Calculated properties

With HSE06@PBE, we obtain for an isolated sheet of Ge₂NCl (strained +2% along both in-plane axes) an ionization potential of 5.01 eV.
Calculations on Ta3WC4 [P2/m] with DFT-PBE yield a D(E) averaged from about 0.4 eV below to about 0.4 eV above EF of 0.346 states/eV per atom and an E_rel (reference: C2/m ordering, 46% unlike pairs) of 3.160 meV per atom.
With DFT-PBEsol, we obtain for PdNi2 [P-3m1] an E_form of 0.08 eV/atom.
With SCAN, we obtain for TiMoCSi [R3m, No. 160] a D(E) averaged from about 0.2 eV below to about 0.2 eV above EF of 0.747 states/eV per atom and an average electron speed at the Fermi level of 3.526 10⁵ m/s.
With MACE-MPA-0 (machine-learned potential), we obtain for MnFePtCo₅ [Pmmm, No. 47] (+2% [010] uniaxial strain) a ΔE vs. the undeformed cell of 3.380 meV per atom and a uniaxial stress σ (positive in tension) of 4.215 GPa.
With DFT-PBEsol, we obtain for In7Te10 [R32] (+2.4% biaxial strain in the (11-20) plane) a calculated electronic band gap of 0.85 eV.
Calculations on Zn₄Te₂SSe [Amm2, No. 38] (under 2 GPa) with PBE+D4+SOC yield a mh* (harmonic average over directions) of 0.197 m0.
With PET-OMat-S (machine-learned potential), we obtain for TiWO₅ [Amm2, No. 38] (+4.5% [001] uniaxial strain) a ΔE vs. the undeformed cell of 17.47 meV per atom and a uniaxial stress σ (positive in tension) of 8.881 GPa.
With PBE+D3, we obtain for Bi2SiO5 [Cmc21] (+3.6% shear strain between [001] and [100]) a calculated smallest direct gap of 2.650 eV.
Calculations on HgSn₂ZnS₄ [P4/nmm, No. 129] with rVV10 yield a mean atomic volume of 25.2 Å^3/atom.
Measurements on ZnO (wurtzite, P63mc) find a band gap of 3.37 eV (bulk). Calculations on ZnO [P42/mnm] with PBE0 yield a calculated smallest direct gap of 3.170 eV.
With DFT-PBEsol, we obtain for 4H-SiC (under 8 GPa) a ΔV/V0 of -3.325 %.
Calculations on CuCo [P3̄m1, No. 164] with PW91 (remark: doubtful: it includes the strain energy of another functional's geometry) yield an E_form of 0.06 eV/atom.
Calculations on LaYAl₂O₆ [R32, No. 155] (-0.8% biaxial strain parallel to (0001)) with DFT-PBEsol yield an a-axis lattice constant of 5.272 Å, a unit-cell parameter c of 12.92 Å, a mass density of 6.052 g/cm³, a mean NN distance of 1.976 Å, a d_min(Y–first shell) of 2.266 Å and a longest Y bond length in the first coordination shell of 2.266 Å.
Calculations on La₂YLuO₆ [Pm, No. 6] (-3% [001] uniaxial strain) with MACE-MPA-0+D3(BJ) (machine-learned potential) yield a mean atomic volume of 14.8 Å^3/atom.
Calculations on HfTiO₄ [I4̄m2, No. 119] (-2.4% equibiaxial strain in (001), other strain components zero) with DFT-PBE yield a ΔE vs. the undeformed cell of 22.51 meV per atom and a half-trace of the in-plane stress tensor (compression negative) of -12.47 GPa.
With DFT (LDA), we obtain for Ba₂TiVS₆ [P3̄m1, No. 164] (-0.75% biaxial strain parallel to (112̄0)) (remark: doubtful: the k-mesh, or the interpolation on it, may be too coarse) a D(E) averaged from about 0.2 eV below to about 0.2 eV above EF of 0.323 states/eV per atom.
Calculations on ScGaO₃ [R3c, No. 161] with DFT-PBEsol yield a mean atomic volume of 10.6 Å^3/atom.
Calculations on CoPdNi2Si8 [Cm] (+1.6% biaxial strain in the (001) plane) with DFT-r2SCAN yield a D(E) averaged from about 0.4 eV below to about 0.4 eV above EF of 0.191 states/eV per atom, a ΔE vs. the undeformed cell of 4.145 meV per atom and a half-trace of the in-plane stress tensor (compression negative) of 3.255 GPa.
With DFT-PBE, we obtain for FePd2PtNi4 [P4mm] (+2.25% uniaxial strain along [001]) a mean atomic volume of 12.9 Å^3/atom.
As measured, unstrained Na2HgO2 (I4/mmm) has a = 3.413, c = 13.3 Å (diffraction). Calculations on Na₂HgO₂ [I4/mmm, No. 139] (+0.8% biaxial strain parallel to (001)) with DFT-PBE yield an a-axis lattice constant of 3.495 Å, a unit-cell parameter c of 13.48 Å, a mass density of 5.618 g/cm³, a mean NN distance of 2.146 Å, a d_min(Hg–first shell) of 2.010 Å and a longest Hg bond length in the first coordination shell of 2.010 Å.
Calculations on MgSnSi₂O₇ [C2, No. 5] (strained +3.38% in shear between [001] and [010]) with DFT-PBE yield a conduction-band effective mass of 0.45 m0.
Calculations on beta-tin Ge [I41/amd] with TPSS yield a D(E) averaged from about 0.2 eV below to about 0.2 eV above EF of 0.395 states/eV per atom and an average electron speed at the Fermi level of 13.59 10⁵ m/s.
Calculations on W₃Mo₅N₈ [Pmm2, No. 25] (Pmm2 ordered phase, 44% dissimilar pairs) with r2SCAN+SOC (remark: doubtful: it includes the strain energy of another functional's geometry) yield an energy per atom referenced to the Pm atomic arrangement of -0.109 meV per atom.